DFT results

Ba₂Zn₂SiPb (space group P-6m2, hexagonal), +0.75% shear strain between [1-100] and [11-20]
functional: DFT-HSE06
remark: without LO-TO splitting
highest Γ-point phonon frequency: 217 1/cm

In₂S₂Se (space group I4₁md, tetragonal)
functional: DFT (LDA)
remark: doubtful: it includes the strain energy of another functional's geometry
ΔH_f: -0.53 eV/atom

B2PAs (space group P-4m2)
functional: DD-r2SCANH
theoretical bandgap: 1.86 eV

Pb₂Mg₂S₃Se (space group Pmm2, orthorhombic)
functional: DFT-HSE06
theoretical bandgap: 1.44 eV

Cu₂GaBS₄ (space group I-42m, tetragonal)
functional: DFT (LDA)
ΔH_f: -0.57 eV/atom

Pb3SnSe3S (space group Cm)
functional: r2SCAN+rVV10
remark: doubtful: the gap is so narrow that the bands may be inverted
directionally averaged hole effective mass (harmonic mean): 0.099 m₀

orthorhombic LaYO₃, -2.4% biaxial strain in the (001) plane
functional: DFT-HSE06
theoretical smallest direct gap: 6.265 eV

Mn₅W intermetallic (space group C2/m, monoclinic)
functional: DFT-PBEsol
theoretical bandgap: 0.00 eV

rubidium fluoride RbF₂ (space group I4/mmm, tetragonal), +2% uniaxial strain along [100]
functional: AM05
lowest optical phonon frequency at Γ (imaginary shown as negative): 79.65 1/cm

pyrite-type PtN₂
functional: DFT-HSE06
theoretical smallest direct gap: 2.723 eV

Hg₂STe (space group P3m1, trigonal)
functional: DFT-r2SCAN
remark: without LO-TO splitting
highest Γ-point phonon frequency: 234 1/cm

Pt₃Cu₂ intermetallic (space group P-3m1, trigonal)
functional: DFT-r2SCAN
density of states N(E) averaged over approximately E_F ± 0.2 eV: 0.739 states/eV per atom

BaVO2H (space group P4/mmm)
functional: SevenNet-l3i5 (machine-learned potential)
volume per atom: 13.3 Å³ per atom

Cs2SrZn2Se4 (space group C2/m)
functional: HSE12
theoretical bandgap: 3.11 eV

barium copper phosphide BaCu₂P₄ (space group I4/mmm, tetragonal)
functional: DFT-r2SCAN
resistivity ρ at 300 K: 78.3 micro-ohm cm

CaMg₂SeS₂ (space group Immm, orthorhombic)
functional: SCAN+rVV10
directionally averaged hole effective mass (harmonic mean): 0.498 m₀
excess enthalpy over a mechanical mixture of Immm CaMg₂S₃ and Immm CaMg₂Se₃: 10.01 meV per atom

cubic double perovskite Sr₂AlNbO₆, +4.5% uniaxial strain along [111], other dimensions held
functional: DFT-PBEsol
ε_s: 40.7
observed: unstrained Sr2AlNbO6 (Fm-3m): static permittivity 19 (ceramic, at 8.3 GHz, sintered in oxygen)

NiAl intermetallic (space group Pmmn, orthorhombic)
functional: DFT-r2SCAN
density of states N(E) averaged over approximately E_F ± 0.2 eV: 0.562 states/eV per atom
mean Fermi speed: 4.951 10⁵ m/s

barium bismuth oxide Ba₃Bi₄O₉ (space group R32, rhombohedral)
functional: MACE-MPA-0 (machine-learned potential)
ΔH_f: -1.91 eV/atom

zirconium bismuth antimonide Zr₂BiSb (space group R3m, rhombohedral), -0.75% uniaxial strain along [0001]
functional: DFT-r2SCAN
volume per atom: 25.8 Å³ per atom

rubidium sodium selenide RbNaSe (space group P4/nmm, tetragonal)
functional: DFT-r2SCAN
theoretical bandgap: 2.57 eV

NaInZrF6 (space group P312)
functional: DFT-HSE06
remark: doubtful
directionally averaged hole effective mass (harmonic mean): 2.160 m₀

CsPdBr3 (space group C2/m), +4.5% biaxial strain in the (100) plane
functional: DFT-PBEsol
elastic strain energy: 4.135 meV per atom
mean in-plane stress (negative in compression): 0.352 GPa

MgTiZn intermetallic (space group P4/nmm, tetragonal)
functional: r2SCAN+SOC
density of states N(E) averaged over approximately E_F ± 0.2 eV: 0.595 states/eV per atom

hafnium germanide HfGe (space group Fm-3m, cubic)
functional: DFT-PBEsol
remark: doubtful: two programs disagree under PBEsol
resistivity ρ at 300 K: 32.8 micro-ohm cm
observed: HfGe (Pnma): resistivity 160 μΩ cm (polycrystal, 293 K, four-probe)

lead iron iodide PbFe₂I₆ (space group C2/m, monoclinic)
functional: rVV10
volume per atom: 36.0 Å³ per atom

ScTaIr₂ intermetallic (space group Pm, monoclinic)
functional: DFT-r2SCAN
average of the 9 shortest interatomic distances from the Sc site: 2.795 Å

gallium aluminum phosphide GaAl₂P₃ (space group Imm2, orthorhombic), +1% uniaxial strain along [100]
functional: DFT-r2SCAN
remark: without LO-TO splitting
highest Γ-point phonon frequency: 446 1/cm

Cs3KH4 (space group Cmmm)
functional: DFT-PBEsol
bulk modulus B_0: 11 GPa

InGa₃PSb₃ (space group P3m1, trigonal), -1% uniaxial strain along [0001]
functional: DFT-PBEsol
remark: without LO-TO splitting
highest Γ-point phonon frequency: 337 1/cm

MgMnC₂O₆ (space group R-3, rhombohedral), -1.5% biaxial strain in the (10-10) plane
functional: DFT-HSE06
volume per atom: 9.7 Å³ per atom

Ga₄BAs₅ (space group R3m, rhombohedral), +1% uniaxial strain along [11-20]
functional: DFT-r2SCAN
elastic strain energy: 0.805 meV per atom
uniaxial tensile stress (negative in compression): 1.221 GPa